CsAu3Ga2 (Pnma): theory against experiment

Volume. Calculations give 22.92 Å³/atom with DFT-r2SCAN. Measurements give 22.58 Å³/atom (293 K, diffraction).